## rhombohedral BiFeO3, +2% strain along [0001], no Poisson relaxation
PBEsol results
total magnetic moment per atom: 0.00 μB per atom
experiment: BiFeO3 (perovskite): saturation moment per atom = 0.01 μB (in a saturating field, 5 K, weak ferromagnetism of canted antiferromagnet, epitaxial film, SQUID magnetometry)

## cubic BaFeO3, magnetic ordering: ferromagnetic
revPBE results
total magnetic moment per atom: 0.72 μB per atom
experiment: BaFeO3 (cubic perovskite, Pm-3m): saturation moment per atom = 0.7 μB (powder, in a saturating field, magnetisation)

## tetragonal Fe4Co4CN (P4/mmm)
HSE06 results
total magnetic moment per atom: 1.90 μB per atom

## rhombohedral NiO (R-3m), (11-20) in-plane biaxial strain of +3%
MS2 results
total magnetic moment per atom: 0.00 μB per atom

## hexagonal Gd2O3 (P-3m1), -4.5% uniaxial strain along [1-100]
HSE06+D3(BJ) results
total magnetic moment per atom: 2.80 μB per atom

## NiAs-type FeO, +4.5% strain along [11-20], no Poisson relaxation
LDA results
total magnetic moment per atom: 0.00 μB per atom

## orthorhombic Sr3Os2MnO9 (Cmcm)
r2SCAN results
total magnetic moment per atom: 0.00 μB per atom

## rhombohedral Li2OsFeN6 (R-3), 8 GPa
optB86b-vdW results
total magnetic moment per atom: 0.02 μB per atom

## tetragonal Mn2ReCSn (P4/mmm), (001) in-plane biaxial strain of +1%
PBEsol results
total magnetic moment per atom: 0.53 μB per atom

## Ba2FeTeO6 (Fm-3m)
PBEsol results
total magnetic moment per atom: 0.41 μB per atom

## monoclinic MnSe2O6 (P21/c), +3% strain along [001], no Poisson relaxation
r2SCANh results
total magnetic moment per atom: 0.33 μB per atom

## rhombohedral KRbCo2O3 (R-3m)
PBEsol results
remark: not the ground state
total magnetic moment per atom: 0.38 μB per atom

## trigonal NaNiTiF6 (P321)
PBE+U results
total magnetic moment per atom: 0.11 μB per atom

## trigonal CdMn2Te3 (P3m1), [0001] axis strained uniaxially by +1%
PBEsol results
total magnetic moment per atom: 0.00 μB per atom

## orthorhombic LiMnIrO4 (Imma)
PBE+U results
total magnetic moment per atom: 0.44 μB per atom

## tetragonal BaCaRu2O6 (P4/mmm)
PBE results
remark: doubtful
total magnetic moment per atom: 0.38 μB per atom

## orthorhombic MnFeNi2 (Pmmm), (001) in-plane biaxial strain of +2%
AM05 results
total magnetic moment per atom: 0.00 μB per atom

## tetragonal FeCoNi (I4mm)
r2SCAN results
total magnetic moment per atom: 1.76 μB per atom
experiment: Fe0.333Co0.333Ni0.333 (alloy, Fm-3m): saturation moment per atom = 1.702 μB (5 K, SQUID magnetometry)

## trigonal Co2PdNi3 (P3m1), (0001) in-plane biaxial strain of -4.5%
WC results
total magnetic moment per atom: 0.91 μB per atom

## monoclinic CoPd2Ni (Cm)
PBE results
total magnetic moment per atom: 0.82 μB per atom

## CdCoO2 (P-4m2), +1% uniaxial strain along [110]
PBEsol results
total magnetic moment per atom: 0.00 μB per atom

## hexagonal FeTe (P63/mmc)
r2SCAN results
total magnetic moment per atom: 1.05 μB per atom

## tetragonal MnFe6Co (I4/mmm)
r2SCAN+rVV10 results
total magnetic moment per atom: 2.65 μB per atom

## monoclinic Nb2WMoO8 (C2/m), (100) in-plane biaxial strain of +2.4%
PBE results
total magnetic moment per atom: 0.09 μB per atom